First-principles data

ordered Zn₀.₅Cd₀.₅O₂ (space group P2₁/c) | SCAN+rVV10 | ΔH_f: -0.8 eV atom⁻¹
WFe2Ni (space group P4/mmm), -1.6% biaxial strain in the (001) plane | PET-OMat-S (machine-learned potential) | cell volume per atom: 12 A^3/atom
intermetallic LaAu₂Li₂ (space group I4/mmm) | PBEsol (remark: without LO-TO splitting) | highest Γ-point phonon frequency: 376 1/cm
In₆N₄PAs (space group P3m1), -2% biaxial strain in the (0001) plane | mBEEF | cell volume per atom: 19 A^3/atom
lead zinc oxide PbZn₇O₈ (space group P3m1) | LDA (remark: doubtful: it includes the strain energy of another functional's geometry) | ΔH_f: -1.6 eV atom⁻¹
orthorhombic BaSi2 (space group Pnma), at 2 GPa | HSE06 | calculated E_g^dir: 1.356 eV; vs observed: BaSi2 (Pnma): smallest direct gap 1.39 eV (film, 500 nm, 295 K, direct absorption edge from photocurrent spectrum)
WO3 (space group P-421m) | PBEsol | ΔH_f: -2.2 eV atom⁻¹; vs observed: WO3 (P21/c): formation enthalpy -200.84 kcal/mol (298 K, yellow form)
MgZn3SeSTe2 (space group Cm) | MACE-MPA-0 (machine-learned potential) | frequency of the lowest Γ-point optical mode (negative values denote imaginary frequencies): 45.56 1/cm
C₃H₅N₉ (space group P1̄), at 4.5 GPa | r2SCAN+D3(BJ) | conduction-band effective mass: 1.69 m_0
ScTiIr2 (space group P4/mmm) | vdW-DF-cx | calculated electronic band gap: 0.0 eV
hafnium titanium iridium oxide Hf₂TiIrO₈ (space group C2/m) | MACE-MPA-0 (machine-learned potential) | frequency of the lowest Γ-point optical mode (negative values denote imaginary frequencies): -53.00 1/cm
zinc nickel oxide Zn₂NiO₃ (space group P3̄m1) | r²SCAN | calculated electronic band gap: 1.5 eV